Simulation summary

Calculations on a neutral O vacancy (VO) (site 3 of 3) in KLaTi2O6 (P4/mmm) (40-atom cell) with vdW-DF (remark: doubtful: the moment doesn't fit the electron count, so bands are partly filled on this k-mesh) yield a net spin moment of the cell of 0.538 μB and a largest spin moment on one atom of 0.129 μB.
With DFT (PBE), we obtain for ordered Mo0.5W0.5Co2 (F-43m) a density of states within about 0.4 eV of the Fermi level of 1.557 states/eV per atom, a spin polarisation near the Fermi level of -11.15 % and a largest spin moment on one atom of 0.355 μB.
With DFT (PBE), we obtain for NaLiMgMn3O8 (R3m) a formation energy of -1.94 eV/atom.
With DFT (PBE), we obtain for a neutral Cd vacancy (next to 3 S and 1 Te) in Cd2MgZnS3Te (Pm) (32-atom cell) (remark: doubtful: the moment doesn't fit the electron count, so bands are partly filled on this k-mesh) a net spin moment of the cell of 1.03 μB and a largest spin moment on one atom of 0.306 μB.
Calculations on CsAuO (Cmcm) with r2SCAN meta-GGA yield a formation energy of -0.94 eV/atom.
Calculations on the (11-20) surface of LiInS2 (R3m) (5.6 Å film) with HSE06@PBE yield an ionization energy of 6.58 eV.
Calculations on the neutral Hf self-interstitial (Hf(i)) in ordered Hf0.5Ti0.5O2 (Pmc21) (24-atom cell) with r2SCAN meta-GGA yield a net spin moment of the cell of 0.000 μB and a largest spin moment on one atom of 0.400 μB.
With DFT-LDA, we obtain for a neutral H interstitial in InAl2As2Sb (Imm2) (30-atom cell) (remark: doubtful) a net spin moment of the cell of 0.003 μB and a largest spin moment on one atom of 0.000 μB.
When SrPbO3 (Pnma) is measured, the formation enthalpy is -949.4 kJ/mol (powder, 298.15 K, isoperibol solution calorimetry in 6M HCl). Calculations on SrPbO3 (Imma) with r2SCAN meta-GGA yield a formation energy of -1.95 eV/atom.
Calculations on the neutral Se self-interstitial (Se(i)) in ordered W0.5Mo0.5Se2 (P-6m2) (24-atom cell, from the pure elements) with MACE-MPA-0 (machine-learned potential) (remark: doubtful: it includes the strain energy of another functional's geometry) yield a formation energy of 3.35 eV.
With HSE06+D3(BJ), we obtain for the (11-20) surface of In3PAs2 (P3m1) (8.6 Å film) an ionization energy of 5.42 eV.
With r2SCAN+rVV10, we obtain for a neutral Ta vacancy (VTa) (4-fold site) in Ta5Ge3 (Fmmm) (32-atom cell) a density of states within about 0.4 eV of the Fermi level of 0.346 states/eV per atom.